When Sr2H3NO6 [P-62m] is calculated with HSE, the theoretical VBM–CBM gap is 4.71 eV.
We ran PBE+D3(BJ) on SnPtS4 [P2/m] and found that its theoretical VBM–CBM gap is 0.65 eV.
When Na₆SiWO₈ [#3] (+0.5% equibiaxial strain in (100)) is calculated with r2SCAN0, the theoretical VBM–CBM gap is 5.57 eV.
We ran GGA-PBEsol on Hf₂ZrTiO₈ [#3] (+0.8% [001] uniaxial strain) and found that its theoretical VBM–CBM gap is 3.01 eV.
We ran GGA-PBE on TaRu [P4/mmm] (at 3 GPa) and found that its theoretical VBM–CBM gap is 0.00 eV.
When Fe₂AlO₄ spinel (applied [001]–[110] shear of +1.2%) is calculated with GGA-PBEsol, the theoretical VBM–CBM gap is 0.00 eV.
We ran r²SCAN on Co2Ni2As3P [Pmm2] (at 20 GPa) and found that its theoretical VBM–CBM gap is 0.00 eV.
When ordered Sb₂Se₁.₅S₁.₅ [#31] is calculated with PBE0@PBE, the theoretical VBM–CBM gap is 1.98 eV. When Sb2Se1.5S1.5 (alloy, Pnma) is measured, the band gap is 1.33 eV (nanostructure, optical absorption).
When GeBi₂Sb₂Se₇ [#156] (+1% equibiaxial strain in (0001)) is calculated with GGA-PBE (remark: doubtful: the gap is so narrow that the bands may be crossed or inverted), the theoretical VBM–CBM gap is 0.12 eV.
When TaNbV₂O₁₀ [#38] is calculated with GGA-PBE, the theoretical VBM–CBM gap is 1.51 eV.
We ran GGA-PBEsol on Nb₂TiTaO₈ [#47] and found that its theoretical VBM–CBM gap is 0.00 eV.
We ran HSE03 on GeBi₄Te₇ [#164] (+1.5% equibiaxial strain in (0001)) (remark: doubtful: the step to a band edge, which was taken from another method's bands, may not hold here) and found that its theoretical VBM–CBM gap is 0.54 eV. Measurements on unstrained GeBi4Te7 (P-3m1) find a band gap of 0.22 eV (0 K, intrinsic conductivity against temperature).